Within DFT-r2SCAN, cubic RuNaO3 (Fd-3m) is found to have a crystal density of 4.45 g/cm^3, a decomposition energy (negative if stable) of 74 meV/atom and an E_coh of 4.51 eV per atom.
monoclinic CuGdKI5 (C2/c) was studied in the learned potential PET-OMATPES, at its own relaxed structure and not DFT's, where its MLIP equilibrium volume V_0 equals 42.24 Å^3/atom, its ΔE_f (MLIP-only relaxation) equals -1.282 eV per atom and its ML-predicted energy above hull at the ML-relaxed geometry equals 46 meV/atom.
Within DFT-PBE, orthorhombic CuBaF4 (Cmc2_1) is found to have an enthalpy of formation of -2.70 eV per atom.
Within DFT-r2SCAN, tetragonal La9Cs2S9 (I4/mmm) is found to have an enthalpy of formation of -2.13 eV per atom.
Within DFT-PBE, cubic Ir3Y (Pm-3m) is found to have a magnetic moment per atom of 0.00 μB/atom.
Within DFT-r2SCAN, tetragonal InCo2Nb2 (P4/mbm) is found to have a cell volume per atom of 15.5 Å^3/atom.
Within DFT-HSE06, cubic K3CsTe (Pm-3m) is found to have a calculated E_g of 0.00 eV.
KPd3Br7 (R3) was studied in DFT-HSE06, where its calculated minimum direct band gap equals 1.09 eV.
Within PBEsol+DMFT at 600 K, paramagnetic, CrI3 (R-3) is found to have a largest DMFT instantaneous on-site magnetic moment (z component) of 3.48 Bohr magnetons, a largest persistent on-site moment along one axis in the paramagnetic DMFT solution of 3.3 Bohr magnetons and a DMFT band gap in the paramagnetic phase of 1.4 eV. When CrI3 (R-3) is measured, the optical gap is 1.51 eV (film, 2 layers, 10 K, transmission absorption spectroscopy).
monoclinic CdPbI2Br2 (C2/m) was studied in DFT-HSE06, where its calculated E_g equals 3.35 eV.
Gd2ZnSi3 (P63/mmc) was studied in DFT-r2SCAN, where its calculated E_g equals 0.00 eV.
orthorhombic Pt2HoGe (Pnma) was studied in DFT-PBE (remark: 4f moments left out), where its magnetic moment per atom equals 0.00 μB/atom.
cubic CdGd2S4 (Fd-3m) was studied in DFT-PBE, where its crystal density equals 4.99 g/cm^3, its decomposition energy (negative if stable) equals 16 meV/atom and its E_coh equals 4.58 eV per atom. In experiments on CdGd2S4 (Th3P4 type, I-43d), the density is 5.76 g/cm³.
Within DFT-r2SCAN, CaEuNH (R-3m) is found to have a crystal density of 5.21 g/cm^3, a decomposition energy (negative if stable) of 10 meV/atom and an E_coh of 3.78 eV per atom.
rhombohedral SnTi2N (R-3m) was studied in DFT-r2SCAN, where its crystal density equals 6.46 g/cm^3, its E_coh equals 5.48 eV per atom and its DOS(E_F) equals 0.63 per eV per atom.
Ca3NiCrO6 (R-3c) was studied in DFT-r2SCAN, where its crystal density equals 4.31 g/cm^3 and its E_coh equals 5.44 eV per atom.